Simulation summary

Ni5B2 (nickel boride) in No. 15, H_{i} defect
functional: r2SCAN
E_b of one added H atom: -0.02 eV
excess volume of the cell with one added H atom over the pristine cell: 1.8 Å³
change in the cell's net magnetic moment due to a single hydrogen interstitial: 0.00 μB

intermetallic ZrTi6Sn4 in No. 166
functional: r2SCAN
crystal density: 6.61 g/cm³
decomposition energy (negative if stable): -11 meV/atom
atomisation energy per atom: 4.70 eV per atom
N(E_F): 0.58 per eV per atom

RbTi2OSe2 in No. 123, (001) slab
functional: r2SCAN
work function Φ: 1.04 eV

SiTe in Cmc21
functional: r2SCAN
magnetic moment per atom: 0.00 μB/atom

Ca2MnWO6 (calcium manganese tungsten oxide) in No. 14
functional: r2SCAN+U
K_0: 145 GPa

Cu2GaAlTe4 (copper gallium aluminum telluride) in No. 82, Cu_{Ga} defect
functional: the study of a defect in HSE06 (with r2SCAN+rVV10's lattice and size correction)
HSE06 defect acceptor level above the VBM: 0.13 eV
deepest defect energy level above the VBM or below the CBM, whichever is closer (DFT-HSE06): 0.54 eV

CaCu2In in Pmma, (001) surface
functional: the study of adsorption in BEEF-vdW (on RPBE's structures)
BEEF-vdW ensemble standard deviation of the COOH adsorption energy: 0.31 eV
BEEF-vdW ensemble standard deviation of E_ads(COOH) − E_ads(HCOO): 0.11 eV
BEEF-vdW ensemble standard deviation of the HCOO adsorption energy: 0.37 eV

Nb4CoSi (niobium cobalt silicide) in No. 124, (102) slab, no spin
functional: PBEsol
surface energy γ: 2.80 J/m2

intermetallic TbAg4Cd in No. 216, (311) slab
functional: r2SCAN
surface energy γ: 1.09 J/m2

Ba9Ca17VO27 in P3m1
functional: r2SCAN0
remark: the magnetic order is undecided
magnetic moment per atom: 0.06 μB/atom

intermetallic Fe3Pd13 in No. 229
functional: r2SCAN
crystal density: 11.08 g/cm³
decomposition energy (negative if stable): 17 meV/atom
atomisation energy per atom: 4.33 eV per atom
N(E_F): 0.80 per eV per atom

Ni2GeSi in No. 11, V_{Ni}^0 defect
functional: r2SCAN
net moment change per monovacancy (ΔM_vac): 0.00 μB

Sr6HfO8 (strontium hafnium oxide) in No. 225, (311) slab
functional: r2SCAN
surface energy γ: 1.16 J/m2

Ca2GaGeN in No. 11
functional: r2SCAN
magnetic moment per atom: 0.00 μB/atom

NaGdSe2 (sodium gadolinium selenide) in No. 166
functional: r2SCAN
shear modulus: 27 GPa
Young's modulus: 66 GPa

Y7Cu16FeO32 in C2
functional: r2SCAN+U
volume: 10.7 Å3/atom

Ag2CdSnSeS3 in No. 7
functional: r2SCAN
K_0: 54 GPa

YZrPd6 in P4/mmm
functional: r2SCAN
shear modulus: 75 GPa
Young's modulus: 194 GPa

La3Ir4Ge4 (lanthanum iridium germanide) in No. 71
functional: r2SCAN+rVV10
crystal density: 10.96 g/cm³
decomposition energy (negative if stable): -17 meV/atom
atomisation energy per atom: 6.31 eV per atom
N(E_F): 0.46 per eV per atom

Bi3InS6 (bismuth indium sulfide) in No. 160
functional: HSE06 with spin-orbit coupling
calculated energy gap: 0.81 eV

intermetallic LaRhIn2 in No. 63, (130) slab
functional: r2SCAN
work function Φ: 3.85 eV

Ba2MgUO6 in Fm-3m, neutral O vacancy
functional: r2SCAN
net moment change per monovacancy (ΔM_vac): 2 μB

kusachiite (copper bismuth oxide)
functional: PBEsol
shear modulus: 28 GPa
Young's modulus: 74 GPa

intermetallic CaPd5 in No. 191, (20-21) slab
functional: r2SCAN
surface energy γ: 1.41 J/m2

CrPd6Te2 (chromium palladium telluride) in No. 107
functional: r2SCAN
crystal density: 9.51 g/cm³
decomposition energy (negative if stable): 25 meV/atom
atomisation energy per atom: 3.89 eV per atom
N(E_F): 0.77 per eV per atom

scandium chloride in No. 148, no spin
functional: r2SCAN+rVV10
volume: 25.6 Å3/atom
experiment: ScCl3 (R-3): volume 26.11 Å³/atom (293 K, diffraction)

Ca16HfGe15O48 in No. 2, (10-1) slab
functional: r2SCAN
surface energy γ: 1.34 J/m2

VW in Cmmm, (021) surface
functional: r2SCAN
surface energy γ: 3.53 J/m2

intermetallic V6FeAl in No. 200, (111) slab
functional: r2SCAN
work function Φ: 3.78 eV

intermetallic NiRhAl2 in No. 123
functional: r2SCAN
volume: 12.5 Å3/atom

In28Ga3AsO48 in No. 2, (111) slab
functional: r2SCAN
surface energy γ: 0.98 J/m2

Pb2TmSbO6 in No. 15
functional: r2SCANh
remark: 4f levels left out
calculated energy gap: 3.98 eV